rock-salt LaTe (space group Fm$\bar{3}$m, #225), biaxially strained by +0.75% in the (110) plane by PBE => density of states within about 0.2 eV of the Fermi level 0.743 states/eV per atom, mean Fermi velocity 6.004 10⁵ m/s
Ge3Si7 (space group R3m) by GFN1-xTB (tight binding) => volume 23 Å³ per atom
ordered CdS$_{0.75}$Se$_{0.25}$ (space group R3m, #160), biaxially strained by +1% in the (0001) plane by PBE => mean electron mass 0.09 electron masses
CuPt-type GaAs$_{0.5}$Sb$_{0.5}$, biaxially strained by +1.6% in the (11$\bar{2}$0) plane by PBEsol => density of states within about 0.2 eV of the Fermi level 0.032 states/eV per atom, energy relative to the unstrained cell 4.682 meV/atom, mean in-plane stress, positive in tension 1.901 GPa
TeSe (space group P4/mmm, #123), -2.25% [110] uniaxial strain by PBEsol => lattice constant a 4.165 Å, lattice constant c 3.005 Å, density 6.585 g/cm³, mean distance to the nearest neighbour 2.897 Å, shortest distance from Te to its first shell of neighbours 2.897 Å, longest distance from Te to its first shell of neighbours 3.005 Å
ordered Sn$_{0.125}$Ge$_{0.125}$Si$_{0.75}$ (space group R3m, #160), pressure: 1 GPa by PBE => volume 22 Å³ per atom
ordered Mg$_{0.6}$Zn$_{0.4}$O (space group C2/m, #12), +1.5% [001] uniaxial strain by SevenNet-l3i5 (machine-learned potential) => volume 10 Å³ per atom
GeBi$_{4}$Te$_{7}$ (space group P$\bar{3}$m1, #164), pressure: 4 GPa by r2SCAN+rVV10 (remark: without LO-TO splitting) => top optical phonon 165 cm⁻¹
CaH2O2 (space group P-3m1) by PBE+D3(BJ) => static permittivity 10
NbZr2O6 (space group P-3m1), +0.5% biaxial strain in the (11-20) plane by PET-OMat-S (machine-learned potential) => energy relative to the unstrained cell 0.630 meV/atom, mean in-plane stress, positive in tension 1.855 GPa
Ca$_{3}$NAs (space group Pm$\bar{3}$m, #221) by PBE (remark: without LO-TO splitting) => top optical phonon 348 cm⁻¹
CuBSi (space group P6$_{3}$/mmc, #194) by PBEsol => energy of formation 0.4 eV per atom
PdAuAgIn intermetallic (space group R$\bar{3}$m, #166) by PBEsol => density of states within about 0.2 eV of the Fermi level 0.310 states/eV per atom
AuScSSe (space group Pmm2, #25) by LDA (remark: doubtful: it includes the strain energy of another functional's geometry) => energy of formation -1.1 eV per atom
gamma-Ca$_{2}$SiO$_{4}$, biaxially strained by +2.4% in the (010) plane by PET-MAD-S 1.6 (machine-learned potential) => volume 14 Å³ per atom [measured: unstrained Ca2SiO4 (Pnma): volume = 13.72 Å³/atom (diffraction)]
ordered In$_{0.25}$Ga$_{0.75}$Se (space group Cm, #8), +1.5% [100] uniaxial strain by PET-OMAD-S+D3(BJ) (machine-learned potential) => energy relative to the unstrained cell 0.750 meV/atom, uniaxial stress, positive in tension 0.636 GPa
lithium tantalum oxide Li$_{7}$TaO$_{6}$ (space group R3, #146), +3% [0001] uniaxial strain by PET-MAD-S 1.6 (machine-learned potential) => volume 9 Å³ per atom
B20 MnSi, +1.6% [111] uniaxial strain by AM05 (remark: doubtful) => volume 11 Å³ per atom [measured: unstrained MnSi (P213): volume = 11.84 Å³/atom (diffraction)]
cubic ZrO$_{2}$ by HSE06@PBE => calculated band gap 5.3 eV [measured: band gap = 5.8 eV (cubic fluorite, indirect)]
calcium cobalt oxide CaCo$_{4}$O$_{8}$ (space group R$\bar{3}$m, #166), +2% [0001] uniaxial strain by PBEsol => volume 11 Å³ per atom
TaW$_{4}$CN$_{4}$ (space group P$\bar{6}$m2, #187), (0001) in-plane biaxial strain of +3%, no out-of-plane cell relaxation by PBE => mean distance to the nearest neighbour 2.237 Å, shortest distance from Ta to its first shell of neighbours 2.266 Å, longest distance from Ta to its first shell of neighbours 2.266 Å
In2GaP3 (space group P3m1) by r2SCAN => elastic Debye temperature 338.9 K
palladium nickel fluoride PdNi$_{3}$F$_{8}$ (space group R$\bar{3}$, #148) by r2SCAN => largest spin moment on one atom 1.760 μB
TiSiC$_{2}$ (space group P3m1, #156) by PET-MAD-S 1.6 (machine-learned potential) => lowest optical phonon at the zone centre (negative if imaginary) 61.09 cm⁻¹
ordered Mg$_{0.25}$Cd$_{0.375}$Hg$_{0.375}$S (space group P222, #16) by r2SCAN => density 5.178 g/cm³, mean distance to the nearest neighbour 2.491 Å, lattice constant a 5.821 Å, lattice constant b 5.860 Å, lattice constant c 11.70 Å, mean distance from the S site to its 4 nearest neighbours 2.531 Å
ordered Ba$_{0.5}$Sr$_{0.5}$TiO$_{3}$ (space group Cm, #8) by PBEsol => calculated band gap 2.1 eV [measured: Ba0.5Sr0.5TiO3 (alloy, Pm-3m): optical gap = 3.05 eV (film, spin-coated at 5500 rpm on Si(100), annealed 850 C, reflectance Tauc plot)]
ordered W$_{0.5}$Mo$_{0.5}$O$_{3}$ (space group P2$_{1}$, #4), -2.25% [010] uniaxial strain by PBE (remark: doubtful) => mean electron mass 0.64 electron masses
CoNi3Si8 (space group C2/m), +2% biaxial strain in the (100) plane, other dimensions held by GFN1-xTB (tight binding) => energy relative to the unstrained cell 8.239 meV/atom, mean in-plane stress, positive in tension 4.241 GPa
ordered Mg$_{0.25}$Zn$_{0.75}$S (space group Pmm2, #25) by PBE => hole mass (harmonic mean over directions) 0.436 m_e
ordered Mg$_{2}$Sn$_{0.5}$Si$_{0.5}$O$_{4}$ (space group P3m1, #156) by HSE06@PBE => calculated band gap 4.7 eV
platinum nickel silicide PtNi$_{3}$Si$_{4}$ (space group Pm, #6), pressure: 7.5 GPa by PBE => density of states within about 0.2 eV of the Fermi level 0.280 states/eV per atom
VOSe (space group Cmmm, #65), -2.4% [100] uniaxial strain by PBEsol => longest distance from Se to its first shell of neighbours 2.524 Å, mean transverse strain 0.637 %